Computed values

formula, space group, method, average volume per atom [Å³/atom], experimental value
cubic BaSnO3, "Pm-3m, cubic", PET-OMAD-S+D3(BJ) (machine-learned potential), 13.8, volume 13.87 Å³/atom (diffraction)
TiFeSb4, "I422, tetragonal", PBE, 21.2, -
HfZrSiGeO8, "I-4m2, tetragonal", LDA, 11.0, -
Na4SbVAs4, "I222, orthorhombic", PBE, 27.7, -
Co3Al2Fe, "P-3m1, trigonal", PBEsol, 11.3, -
NbIrSi, "Pnma, orthorhombic", PET-OMAD-S (machine-learned potential), 14.6, volume 14.76 Å³/atom (diffraction)
PbSn3O4, "Pmm2, orthorhombic", LDA, 17.2, -
KLaTi2O6, Amm2, MACE-MPA-0 (machine-learned potential), 12.3, -
CuRh3, "Pm-3m, cubic", PET-MAD-S 1.6 (machine-learned potential), 13.3, -
CaZrS3, "Pnma, orthorhombic", MACE-MPA-0 (machine-learned potential), 22.2, -
MnAuZn2, "P4/mmm, tetragonal", PBEsol, 14.1, -
NbPdSi, "Pnma, orthorhombic", PBEsol, 14.8, -
1T-SnSSe, -, PET-OMat-S+D3(BJ) (machine-learned potential), 24.2, -
TaPbS2, "P63/mmc, hexagonal", PET-OMAD-S (machine-learned potential), 21.3, -
NbMo2S6, Cm, GFN1-xTB (tight binding), 16.9, -
1T-HfS2, "P-3m1, trigonal", PET-OMAD-S+D3(BJ) (machine-learned potential), 20.3, -